First-principles data

Compound & Space group & System & Method & Mean atomic volume [Å³ per atom] & experiment \\
\hline
Ga4NAs2Sb & I-42m & at 0.5 GPa & LDA & 19.9 & - \\
Sr2TeS & P4/mmm, no. 123 & - & PET-OMat-S+D3(BJ) (machine-learned potential) & 31.9 & - \\
In4GaAs5 (indium gallium arsenide) & I-4, no. 82 & - & GGA-PBEsol & 27.0 & - \\
ZnTe (zinc telluride) & P6422, no. 181 & - & LDA & 24.7 & ZnTe (F-43m): volume 28.22 Å³/atom (diffraction) \\
ZrSn2S3Se3 & P3m1 & - & r2SCAN+D3(BJ) & 24.6 & - \\
RbGaBr6 (rubidium gallium bromide) & P1, no. 1 & - & GGA-PBEsol & 38.1 & - \\
KAgC2 (potassium silver carbide) & P42/mmc, no. 131 & - & PET-OMat-S (machine-learned potential) & 26.4 & - \\
Sc-Nb-Ru-Fe compound ScNbRuFe & F-43m, no. 216 & - & HSE06 & 15.1 & - \\
Mg-Zr compound MgZr & P-3m1, no. 164 & - & EAM (force field) & 22.4 & - \\
YPtAs (yttrium platinum arsenide) & P63mc, no. 186 & - & TPSS & 20.2 & - \\
Pd-Ni compound Pd7Ni & Fm-3m, no. 225 & - & GGA-PBEsol & 14.2 & - \\
YTl2BiS4 & P2/m & - & LAK & 28.3 & - \\
In2SnS (indium tin sulfide) & I-42d, no. 122 & - & HSE06 & 31.0 & - \\
BaCO3 & R3m & +1% biaxial strain in the (0001) plane & rev-vdW-DF2 & 14.6 & unstrained BaCO3 (Pnma): volume 15.19 Å³/atom (diffraction) \\
Sn2GeSi7 & Imm2, no. 44 & - & r²SCAN & 23.0 & - \\
Cs2PtC2 & P-3m1 & - & r²SCAN & 29.4 & volume 28.71 Å³/atom (diffraction) \\